Simulation summary

crystal; symmetry; system; theory; remark; result; experimental value
tetragonal TaP; I4₁md; +1.6% strain applied along the [110] axis; DFT-LDA; -; "strain-induced change in total energy 5.060 meV atom⁻¹; uniaxial stress σ (positive in tension) 6.581 GPa"; -
HfNb3Co8Cu4; Pm-3m; -; rMS-RPBEl; -; density of states within about 0.4 eV of the Fermi energy 0.591 states/eV per atom; -
Mn5Fe; Cm; -; HSEsol; -; density of states within about 0.2 eV of the Fermi energy 0.812 states/eV per atom; -
tetragonal HfCrIr₆; P4/mmm; -; DFT (PBEsol); -; "density ρ 20.09 g/cc; nearest-neighbor distance averaged over all atoms 2.662 Å; a 5.471 Å; unit cell dimension c 3.822 Å; ⟨d⟩ from the Hf site to its 12 NNs 2.765 Å"; -
tetragonal BaSrCl₄; P4/mmm; -; HSE06 hybrid DFT; -; "density ρ 3.290 g/cc; nearest-neighbor distance averaged over all atoms 3.082 Å; a 5.068 Å; unit cell dimension c 7.207 Å; ⟨d⟩ from the Sr site to its 8 NNs 3.069 Å"; -
Co3Ni; R-3m; -; AM05; -; magnetization M 1.36 μB/atom; -
orthorhombic GdCN₂F; Cmcm; in the LaCN₂F lattice; M05-2X; -; magnetization M 1.40 μB/atom; -
orthorhombic AgNa₂AsS₄; Pmn2₁; -; MACE-MPA-0 (machine-learned potential); -; cell volume per atom 25.9 Å3/atom; -
rhombohedral Mo₂SnC; R3m; -; r2SCAN meta-GGA; -; "a 3.165 Å; unit cell dimension c 20.39 Å; density ρ 9.087 g/cc; nearest-neighbor distance averaged over all atoms 2.331 Å"; -
FeNi5; P4/mmm; +1% biaxial strain in the (001) plane; DFT (PBEsol); -; cell volume per atom 10.6 Å3/atom; -
tetragonal Zr₂W₃TiC₆; P4mm; -; r2SCAN-L; -; density of states within about 0.4 eV of the Fermi energy 0.390 states/eV per atom; -
La2FeIr4Sn3; P-4m2; -; DFT (PBEsol); -; E_form -0.45 eV per atom; -
SrY2S4; P2/m; -; HSE06 hybrid DFT; -; E_form -2.33 eV per atom; -
tetragonal SrHfO₃; P4mm; -; SevenNet-0 (machine-learned potential); doubtful; E_form -3.40 eV per atom; SrHfO3 (Pnma): formation enthalpy = -1784 kJ/mol (298 K, Kubaschewski's thermochemical tables)
ZrTiGe2O8; I-4; -; PBEsol+DMFT; -; "long-time d-shell moment in the paramagnet (maximum over sites) 0.037 Bohr magnetons; highest instantaneous on-site magnetic moment of the d electrons 1.150 Bohr magnetons"; -
Fe2Pt5Zn; I4/mmm; -; DFT (PBEsol); -; cell volume per atom 14.0 Å3/atom; -
MgCu2SiSSe3; Cm; Cm order with 67% unlike pairs; HSE06 hybrid DFT; -; "a 7.941 Å; cell length b 7.970 Å; unit cell dimension c 6.672 Å; density ρ 4.359 g/cc; nearest-neighbor distance averaged over all atoms 2.283 Å"; -
MoPt2S6; C2/m; on the lattice of MoPt2Se6; rev-vdW-DF2; -; "density of states within about 0.2 eV of the Fermi energy 0.314 states/eV per atom; spin polarization around the Fermi energy 59.78 %; highest spin moment of any atom 1.503 Bohr magnetons"; -
Fe7Mn3; P3m1; -; DFT (PBEsol); -; E_form -0.02 eV per atom; -
trigonal Ga₅Al₃TeSe₇; P3m1; (0001) biaxial strain, ε_∥ = -2.25%, ε_⊥ = 0; vdW-DF3-opt1; -; calculated band gap 0.18 eV; -
monoclinic Al₂Si₂O₇; P2₁/c; -; HSE06 hybrid DFT; -; calculated lowest direct bandgap 7.119 eV; -
orthorhombic Ta₃NbN₄; Imm2; -; DFT (PBEsol); -; E_form -1.37 eV per atom; -
orthorhombic CdCu₂ZnO₄; Pmm2; in the MgCu₂ZnO₄ lattice; rev-vdW-DF2; -; "nearest-neighbor distance averaged over all atoms 1.980 Å; ⟨d⟩ from the Cd site to its 8 NNs 2.427 Å"; -
monoclinic Fe₂Co₇Pt₃; Cm; (001)-plane biaxial strain: -2%; DFT (PBEsol); -; "density of states within about 0.4 eV of the Fermi energy 1.062 states/eV per atom; spin polarization around the Fermi energy -42.75 %; highest spin moment of any atom 2.679 Bohr magnetons; strain-induced change in total energy 13.63 meV atom⁻¹; mean in-plane normal stress in the tension-positive convention -9.720 GPa"; -